Calculated properties

Crystal	Space group	Case	Theory	Volume [Å³ per atom]	measured
Co1 F2	P4₂/mnm	-	DFT (PBEsol)	11	volume = 11.69 Å³/atom (diffraction)
Ti2ZrCN2	I4/mmm	-4.5% biaxial strain in the (110) plane	SevenNet-0 (machine-learned potential)	10	-
Ag1 Au5	P2/m	(001)-plane biaxial strain: +2.4%	EAM (force field)	17	-
F5 In1 O1 Sb1	C2/m	-	SevenNet-0 (machine-learned potential)	16	-